DFT results

DFT-PBE run on trigonal HgMg3S4 (space group P3m1) finished: volume = 24 Å³/atom
HSE06@PBE run on monoclinic Sn3PtSe8 (space group C2/m), -0.5% equibiaxial strain in (001) finished: computed smallest direct gap = 1.367 eV
rev-vdW-DF2+U run on tetragonal InAlO2 (space group I4mm), 8 GPa finished: computed smallest direct gap = 2.973 eV
DFT-PBEsol run on BiTe (space group Fm-3m), +1.5% biaxial strain in the (110) plane finished: density of states within about 0.2 eV of the Fermi level = 0.832 states/eV per atom
PW91 run on monoclinic Ga3AlAs4 (space group Cm), -4.5% (010) biaxial strain, out-of-plane dimension fixed finished: computed band gap = 0.7 eV; vs lab value: Ga0.75Al0.25As (alloy, F-43m): band gap 1.81 eV (film, 300 K, direct, reflectivity)
PET-OMat-S (machine-learned potential) run on rhombohedral Li2SnWS6 (space group R3) finished: elastic constant C11 = -294.4 GPa, elastic constant C12 = 381.4 GPa, elastic constant C13 = 5.70 GPa, elastic constant C33 = 23.79 GPa, elastic constant C44 = -6.08 GPa
PBE+D3 run on trigonal Cd5SnS2Se4 (space group P3m1) finished: formation energy = -0.6 eV/atom
PET-OMAD-S (machine-learned potential) run on rhombohedral Sc4InN5 (space group R-3m), [11-20] axis strained uniaxially by -0.5% finished: energy relative to the unstrained cell = 0.309 meV/atom, uniaxial stress, positive in tension = -1.758 GPa
MACE-MPA-0 (machine-learned potential) run on orthorhombic GaAl2AsSb2 (space group Imm2), 4.5 GPa (remark: without LO-TO splitting) finished: highest zone-center phonon frequency = 355 cm-1
SevenNet-l3i5 (machine-learned potential) run on Pd2GeIn (space group C222) finished: lowest optical phonon at the zone centre (negative if imaginary) = -53.35 cm⁻¹
GLLB-SC run on orthorhombic Sn2ZnF6 (space group Immm) finished: mean electron effective mass = 0.61 m_e
DFT-PBE run on orthorhombic SnBi (space group Cmce), -2.25% [010] uniaxial strain, lateral dimensions fixed finished: mean distance to the nearest neighbour = 3.212 Å, shortest distance from Sn to its first shell of neighbours = 3.104 Å, longest distance from Sn to its first shell of neighbours = 3.681 Å
BLYP run on orthorhombic Si2GeO6 (space group C222), -0.8% equibiaxial strain in (001) (remark: doubtful) finished: hole mass (harmonic mean over directions) = 2.734 m_e
DFT-PBE run on monoclinic V3Co4NiSi4 (space group Pm), -1.6% equibiaxial strain in (001) finished: net magnetic moment = 0.1 μB/atom
PW91 run on YInGa2N4 (space group Pmmm), at 10 GPa finished: computed band gap = 0.0 eV
DFT-PBEsol run on ilmenite-type LiNbO3 (remark: doubtful) finished: mean electron effective mass = 2.27 m_e
DFT-PBE run on 4H-SiC, +2.4% (0001) biaxial strain, out-of-plane dimension fixed (remark: without LO-TO splitting) finished: highest zone-center phonon frequency = 867 cm-1; vs lab value: unstrained SiC (3-layer polytype, F-43m): highest zone-centre phonon 795 cm⁻¹ (Raman)
PBEsol+D3(BJ) run on CuSb2GaS5 (space group P3m1) finished: density of states within about 0.2 eV of the Fermi level = 0.178 states/eV per atom
GLLB-SC run on chalcopyrite CuAlS2 (space group I-42d) finished: mean electron effective mass = 0.24 m_e; vs lab value: electron mass 0.12 m_e (single crystal, exciton reflectivity analysis)
CHGNet 0.3.0 (machine-learned potential) run on tetragonal YBiV2O8 (space group I-4m2) finished: volume = 14 Å³/atom
DFT-PBE run on trigonal VW2Mo3C6 (space group P3m1) finished: computed band gap = 0.0 eV
DFT-PBEsol run on rhombohedral Ga2SbBr (space group R-3m), at the lattice parameters of Ga2SbCl finished: computed band gap = 0.0 eV
SevenNet-0 (machine-learned potential) run on rhombohedral NaLa2FeO6 (space group R-3), -1% equibiaxial strain in (11-20) finished: volume = 13 Å³/atom
AM05 run on AuIn2Sb2 (space group C2/c) (remark: doubtful: it includes the strain energy of another functional's geometry) finished: formation energy = -0.1 eV/atom